DFT results

## Sr2MgReO6 [Fm-3m], at 5 GPa
PBE results
net magnetic moment μ: 0.09 μB per atom

## ε-TiH2 [I4/mmm], -0.8% biaxial strain in the (001) plane
rSCAN results
electronic DOS in a window of about ±0.2 eV centered on the Fermi energy: 0.398 states/eV per atom
⟨v$_{F}$⟩: 2.421 10⁵ m/s

## InSe [I4/mcm, tetragonal]
r²SCAN results
computed energy gap: 0.28 eV
lab value: InSe (R3m): band gap = 1.26 eV (300 K, Photoluminescence)

## TiSrO$_{3}$ [Amm2, orthorhombic]
rigid-ion Morse (force field) results
remark: doubtful
volume: 12.1 A^3/atom
lab value: TiSrO3 (Pm-3m): volume = 11.85 Å³/atom (diffraction)